First-principles data

When Pb2HfSnO6 in P4/mmm is calculated with HSE06 hybrid DFT, the computed smallest direct gap is 3.620 eV.

When delafossite RhCuO2 (uniaxial strain ε = -0.8% along [1-100]) is calculated with r2SCAN meta-GGA, the computed smallest direct gap is 1.424 eV.

When InYH6O6 in No. 174 is calculated with DFT (PBEsol), the computed smallest direct gap is 2.949 eV.

We ran r2SCAN meta-GGA on Ga2InN3 in No. 21 and found that its computed smallest direct gap is 1.081 eV.

When 3C-SiC in No. 216 (uniaxial strain ε = +2.4% along [110]) is calculated with HSE06 hybrid DFT, the computed smallest direct gap is 5.787 eV. When unstrained SiC (3C, F-43m) is measured, the smallest direct gap is 6.0 eV (298 K).

When ZnK4AsP in No. 160 (+3% uniaxial deformation along [11-20], cell otherwise fixed) is calculated with MS2, the computed smallest direct gap is 1.153 eV.

When ZnMgO2 in No. 166 is calculated with DFT (PBE), the computed smallest direct gap is 2.726 eV. In experiments on ZnMgO2 (alloy, P63mc), the band gap is 4.5 eV (film).

We ran HSE06@PBE on GeSi2N4 in No. 74 (-0.8% biaxial strain parallel to (001)) and found that its computed smallest direct gap is 3.192 eV.

We ran DFT-LDA on NiScP in No. 216 and found that its computed smallest direct gap is 1.389 eV.

When ZrHfSe4 in No. 115 is calculated with HSE06@PBE, the computed smallest direct gap is 1.200 eV.

When wurtzite SiGe in P63mc is calculated with GW (G₀W₀@PBE), the computed smallest direct gap is 0.905 eV.

When In2GeSiO7 in Cm is calculated with PBE0@PBE, the computed smallest direct gap is 5.033 eV.

When NbLaPb2O6 in No. 12 (+1% biaxial strain parallel to (010)) is calculated with HSE06@PBE, the computed smallest direct gap is 3.282 eV.

When Ga2AsP in No. 8 (uniaxial strain ε = -2% along [001]) is calculated with revPBE+D3, the computed smallest direct gap is 0.941 eV. Measurements on GaP0.5As0.5 (alloy, F-43m) find a smallest direct gap of 2.04 eV (polycrystal, 1e+17 carriers per cm³, 300 K, electroreflectance).

We ran GW (G₀W₀@PBE) on anatase HfO2 in I41/amd (-3% biaxial strain in the (001) plane, other dimensions held) and found that its computed smallest direct gap is 6.898 eV. When unstrained HfO2 (monoclinic, P21/c) is measured, the smallest direct gap is 5.61 eV (powder, 300 K, diffuse reflectance).

When Ga2AlN3 in Cmc21 (-2.4% biaxial strain in the (001) plane) is calculated with DFT (PBEsol), the computed smallest direct gap is 2.681 eV. Experimentally, Ga2AlN3 (alloy, P63mc) has a band gap of 4.09 eV (film, photoluminescence peak).

We ran B3LYP on zinc-blende CdTe in No. 216 (uniaxial strain ε = +0.5% along [111]) and found that its computed smallest direct gap is 1.880 eV. Experimentally, unstrained CdTe (zinc blende, F-43m) has a band gap of 1.47 eV (298 K).

We ran r2SCAN meta-GGA on Li6GeWS8 in No. 111 (remark: doubtful: the gap is so narrow that the bands may be crossed or inverted) and found that its computed smallest direct gap is 0.387 eV.

We ran DFT (PBEsol) on Cd5HgS6 in P3m1 (on the lattice of Cd5HgSe6) and found that its computed smallest direct gap is 0.378 eV.

We ran HSE06@PBE on ZrHfO4 in No. 115 (under an applied pressure of 6 GPa) and found that its computed smallest direct gap is 6.462 eV.

When Ta2ZrPbSe8 in No. 8 is calculated with r2SCAN meta-GGA, the computed smallest direct gap is 0.736 eV.

When Ga2Ge4O11 in P-1 (on the lattice of In2Ge4O11) is calculated with PBE0@PBE, the computed smallest direct gap is 4.211 eV.

We ran WC on ScBiO3 in No. 62 (+3% uniaxial deformation along [100], cell otherwise fixed) and found that its computed smallest direct gap is 2.761 eV.

When AlGa2ScN4 in No. 111 (under an applied pressure of 12 GPa) is calculated with mBJ, the computed smallest direct gap is 4.531 eV.

We ran HSE06@PBE on GeO2 in No. 15 and found that its computed smallest direct gap is 5.225 eV. When GeO2 (rutile, P42/mnm) is measured, the band gap is 4.68 eV.

When Sn2ZrHfPb4O12 in No. 38 (+1% biaxial strain parallel to (100)) is calculated with HSE06@PBE, the computed smallest direct gap is 3.565 eV.

We ran GW (G₀W₀@PBEsol) on wurtzite BeO in No. 186 (-1% biaxial strain parallel to (0001)) and found that its computed smallest direct gap is 10.56 eV. In the lab, unstrained BeO (wurtzite, P63mc) shows a band gap of 10.6 eV.

When WMoTe4 in P-6m2 is calculated with DFT-LDA, the computed smallest direct gap is 1.016 eV.

When ScLiBa2O4 in No. 123 (-1% biaxial strain parallel to (001)) is calculated with HSE06 hybrid DFT, the computed smallest direct gap is 3.213 eV.

When zinc-blende GaN in No. 216 (+1.2% biaxial strain parallel to (110)) is calculated with DFT (PBEsol), the computed smallest direct gap is 1.534 eV. Experiment gives unstrained GaN (zincblende, F-43m) a band gap of 3.3 eV (0 K, direct).

We ran DFT (PBE) on an isolated sheet of PtTe2 (uniaxial strain ε_xx = +2.25%, x ∥ shortest lattice vector) and found that its computed smallest direct gap is 0.898 eV.

When Zr7P4O8 in No. 2 (uniaxial strain ε = +1.5% along [010]) is calculated with mBJ, the computed smallest direct gap is 1.392 eV.